DFT results

delafossite PdCoO2 (R-3m) by r²SCAN => formation energy -1.08 eV/atom
BaPtP (P213), Se substituting for P, 1 in 8 by r²SCAN+rVV10 (remark: doubtful: it includes the strain energy of another functional's geometry) => substitutional energy 0.02 eV
cubic AgY (Pm-3m), (110) facet, 7.6 Å film by r²SCAN => surface energy γ 1.10 J/m²
MnCo2Si, (110) surface slab, about 8 Å thick by optB86b-vdW => electron work function 4.98 eV
Cs2KCrF6 (Fm-3m) by r²SCAN => net magnetic moment μ 0.30 μB per atom
Al2TeSe (R3m), sheet, 4 layers by PBE+D3(BJ) => average nearest-neighbor distance ⟨dNN⟩ 2.549 Å, vertical distance between the top and bottom atoms 30.00 Å, mean interlayer distance 8.327 Å
cubic NiAl (P2_13) by r²SCAN => theoretical energy band gap 0.00 eV [observed: NiAl (CsCl structure, Pm-3m): band gap 0 eV (metallic, no gap)]
fcc Al, (001) facet, 10.0 Å film by EAM (force field) => surface energy γ 1.00 J/m² [observed: Al (Fm-3m): mean surface energy 1.14 J/m² (at 23-32% of melting temperature, possibly oxidized surface, void annealing)]
Ta3W2C5 (Immm) by r²SCAN => formation energy -0.35 eV/atom
HgZnS2 (P3m1), (11-20) surface, 7.9 Å film by HSE06@PBE => theoretical smallest direct gap 2.511 eV
WMo4 (C2/m), (100) surface, 6.5 Å film by PBE => theoretical energy band gap 0.00 eV
KAlF4 (I-4m2), (100) surface, 7.3 Å film by r²SCAN+rVV10 => theoretical energy band gap 7.57 eV
monoclinic WMoS4 (C2/m), two-dimensional structure, 1 layer by PET-MAD-S 1.6+D3(BJ) (machine-learned potential) => formation energy -0.95 eV/atom
InGaN2 (Pmc21), (010) surface, 17.7 Å film by PBEsol+D3(BJ) => electron affinity (EA) 4.79 eV
orthorhombic Ga2AlAs3 (Imm2), (010) facet, 6.1 Å film by HSE06@PBE => ionization potential (IP) 5.62 eV
orthorhombic WGeSi (Cmmm), (010) facet, 12.1 Å film by PBE => average nearest-neighbor distance ⟨dNN⟩ 2.604 Å, extent of the slab's atomic coordinates along the surface normal 11.38 Å, shortest interatomic contact 2.434 Å
monoclinic Li2Ga2S3O (Pc) by PBEsol => excess enthalpy over a mechanical mixture of Pna21 LiGaO2 and Pna21 LiGaS2 25.82 meV atom⁻¹
hexagonal ZrSSe (P6_3mc), neutral Se antisite on the Zr site (SeZr), 24-atom cell, from the pure elements by PBE+D3(BJ) => defect formation energy 4.67 eV
orthorhombic Nb2AsP (Imm2), As-site Ge (GeAs), 11.1% Ge by PW91 => electronic density of states near the Fermi level (within about 0.4 eV) 0.321 states/eV per atom
zinc-blende InP (F-43m), (110) surface, 8.3 Å film by PBE => electron affinity (EA) 4.02 eV [observed: electron affinity 4.4 eV ((110) face, derived from the photoelectric threshold)]
CsCl-type TiZn, Ti-site Mo (MoTi), 1 in 16 by PET-OMat-S (machine-learned potential) => substitutional energy 1.02 eV
rhombohedral C (R-3m), two-dimensional structure, 2 layers by rVV10 => cleavage energy Ecl 0.44 J/m²
hexagonal LiCuS (P6_3/mmc), (11-20) facet, 7.8 Å film by r²SCAN => average nearest-neighbor distance ⟨dNN⟩ 2.279 Å, extent of the slab's atomic coordinates along the surface normal 6.611 Å, shortest interatomic contact 2.155 Å
diamond cubic Si, neutral Si self-interstitial (Si_i), 32-atom cell, from the pure elements by SCC-DFTB (tight binding) => defect formation energy 6.74 eV